InS (space group R-3m), sheet, 3 layers / HSE06+D3 / calculated E$_{gap}$ 2.1 eV; vs measured: bulk InS (Pnnm): band gap = 1.9 eV (single crystal, 300 K, optical measurements)
Ti$_{4}$Fe$_{2}$As$_{3}$ (space group Amm2) / PBEsol+SOC / calculated E$_{gap}$ 0.0 eV
Al$_{3}$Sc$_{6}$In$_{2}$GaN$_{12}$ (space group P-1) / PBEsol / calculated E$_{gap}$ 1.3 eV
In$_{2}$AlAs$_{2}$Sb (space group I-4m2) / SCAN+rVV10 / calculated E$_{gap}$ 0.2 eV
HfTaNb(100) surface (space group I4mm), 5.0 Å slab / HISS / calculated E$_{gap}$ 0.0 eV
CsKScInO$_{4}$ (space group P-1) / HSE06 / calculated E$_{gap}$ 4.1 eV
Mg$_{3}$Se$_{2}$Te (space group Cm) / r2SCAN / calculated E$_{gap}$ 2.3 eV
MgPd$_{8}$(100) surface (space group I4/mmm), 8.2 Å slab / HSE06 / calculated E$_{gap}$ 0.0 eV
YCu$_{2}$O$_{4}$ (space group I4$_{1}$/a) / optPBE-vdW / calculated E$_{gap}$ 0.0 eV
Cu$_{4}$Ge (space group I4/m) / HSEsol / calculated E$_{gap}$ 0.0 eV
Hf$_{2}$Pd$_{3}$Ag(110) surface (space group P4mm), 7.3 Å slab / HSE06 / calculated E$_{gap}$ 0.0 eV
LaZnGa$_{3}$, film, in (100) orientation,, ~9 Å thick / MVS / calculated E$_{gap}$ 0.0 eV
9R-BaGeO3 (space group R-3m) / evGW@r2SCAN / calculated E$_{gap}$ 4.6 eV
BaGa$_{2}$Si$_{2}$(110) surface (space group Cmcm), 11.9 Å slab / HSE06 / calculated E$_{gap}$ 0.0 eV
α-tungsten monoboride(100) surface, 4.7 Å slab / HSEsol / calculated E$_{gap}$ 0.0 eV; vs measured: bulk WB (I41/amd): band gap = 0 eV (a metal, no gap)
SiS (space group Cmc21) / HISS / calculated E$_{gap}$ 1.0 eV